Calculated properties

We ran PET-OMat (a learned potential that was trained on PBE), at its own relaxed structure and not DFT's on alpha-tin monosulfide and found that its volume per atom is 26 Å^3/atom. As measured, it has a volume of 24.19 Å³/atom (diffraction).
We ran LAK on Cs2MgGe3Se8 [P212121] and found that its volume per atom is 33 Å^3/atom. Measurements on it find a volume of 30.95 Å³/atom (293 K, diffraction).
We ran r²SCAN+D3 on CrSi [P213] and found that its volume per atom is 12 Å^3/atom. Measurements on it find a volume of 12.33 Å³/atom (diffraction).
When Pd2In3 [P-3m1] is calculated with PBE, the volume per atom is 21 Å^3/atom.